theta-CuAl2: calculated and measured properties

Shear modulus. Calculations give 45.6 GPa with DFT (LDA), 35.9 GPa with optB88-vdW, 43.7 GPa with DFT-r2SCAN, 43.43 GPa with DFT-PBEsol, 43.1 GPa with LAK, 48.1 GPa with revPBE+D3, 46.5 GPa with r2SCAN+D3, 44.8 GPa with r2SCAN+rVV10, 37.9 GPa with HSEsol, 37.6 GPa with r2SCANh, 35 GPa with DFT-HSE06, 48.5 GPa with MS2, 45.7 GPa with AM05 and 38.6 GPa with DFT-PBE. Experiment gives 41.4 GPa (4.2 K, ultrasonic pulse-echo).

Poisson's ratio. Calculations give 0.326 with DFT (LDA), 0.348 with DFT-HSE06, 0.326 with rev-vdW-DF2, 0.328 with LAK, 0.325 with PBE+D3, 0.332 with rVV10, 0.33 with DFT-r2SCAN, 0.347 with vdW-DF2, 0.322 with vdW-DF-cx, 0.335 with OFR2, 0.326 with vdW-DF3-opt2, 0.324 with DFT-PBEsol, 0.353 with r2SCANh and 0.329 with DFT-PBE. Experiment gives 0.34.